Calculated properties

## Ru2Pt3 (space group R-3m)
SevenNet-0 (machine-learned potential) results
shear modulus (Hill average): 65.33 GPa
Young's modulus (Hill average): 180.3 GPa
elastic constant C11: 368.6 GPa
elastic constant C12: 200.2 GPa
elastic constant C13: 182.8 GPa
elastic constant C33: 375.9 GPa

## ZrTa3Al2 (space group Fmm2)
SevenNet-0 (machine-learned potential) results
volume: 18.0 Å³ per atom

## SmInSe2 (space group R-3m)
PET-OMat-S (machine-learned potential) results
energy of formation: -1.31 eV per atom

## MnRuAs2P2 (space group P2), 2 + 2 superlattice
PET-OMat-S (machine-learned potential) results
bulk modulus: 155 GPa

## Hf4Au2AlIn (space group P4/mmm), 1 + 1 superlattice
TPSS results
remark: doubtful: it includes the strain energy of another functional's geometry
energy of formation: -0.36 eV per atom

## IrRh2Ga3 (space group P4/mmm)
HSE06 results
energy of formation: -0.81 eV per atom

## Zr6Ge2N (space group P-31m)
PBEsol results
density of states within about 0.4 eV of the Fermi level: 0.848 states/eV per atom

## Sc4RuCo (space group I422)
r2SCAN results
lattice constant a: 6.311 Å
lattice constant c: 5.775 Å
density: 4.907 g/cm³
mean distance to the nearest neighbour: 2.732 Å
mean distance from Ru to its 10 nearest neighbours: 2.763 Å

## RbCsKCu3P2 (space group R3m), 1 + 1 superlattice
HSE06 results
density: 3.946 g/cm³
mean distance to the nearest neighbour: 2.744 Å
lattice constant a: 6.064 Å
lattice constant c: 20.23 Å
mean distance from K to its 14 nearest neighbours: 3.608 Å
mean distance from Cs to its 14 nearest neighbours: 3.614 Å

## Ag2Zn2InGa (space group Pm)
HSE06 results
energy of formation: 0.03 eV per atom

## MgMnW2O8 (space group P2), 1 + 1 superlattice
r2SCAN+rVV10 results
remark: not the ground state
energy of formation: -2.52 eV per atom

## Sc2Cu4Al3Ga3 (space group P6/mmm), 1 + 1 superlattice
PET-OMAD-S (machine-learned potential) results
energy of formation: -0.34 eV per atom

## cubic perovskite yttrium orthoaluminate (space group Pm-3m)
LDA results
energy of formation: -3.63 eV per atom
experimental value: YAlO3 (perovskite, Pnma): formation enthalpy -1813.4 kJ/mol (298 K)

## Cu2GeSTe2 (space group Imm2)
PBEsol results
volume: 23.2 Å³ per atom

## InCu (space group P63/mmc)
HSE06 results
density of states within about 0.4 eV of the Fermi level: 0.375 states/eV per atom

## AuIn (space group P63/mmc)
PBEsol results
bulk modulus: 90 GPa

## Cd2HgSe2Te (space group Imm2)
HSE06 results
energy of formation: -0.57 eV per atom

## Sc2RuLi (space group Fm-3m)
PET-OMat-S (machine-learned potential) results
volume: 17.4 Å³ per atom

## Co2GaGe (space group Fm-3m)
LDA results
net moment: 0.28 μB per atom

## indium monosulfide (space group Fm-3m)
MACE-MPA-0 (machine-learned potential) results
energy of formation: -0.40 eV per atom
experimental value: InS (Pnnm): formation enthalpy -138.1 kJ/mol, or -0.7157 eV/atom (298.15 K)

## cadmium oxide (space group Fm-3m)
rev-vdW-DF2 results
volume: 13.3 Å³ per atom
experimental value: volume 12.94 Å³/atom (diffraction)

## CaIrO3 (space group Cmcm)
HSEsol results
remark: doubtful
spin polarisation near the Fermi level: -93.80 %

## HfTiS4 (space group P-6m2), 1 + 1 superlattice
v2-sregTM results
calculated band gap: 0.00 eV

## Hf4In (space group Immm)
PET-OMat-S (machine-learned potential) results
volume: 22.3 Å³ per atom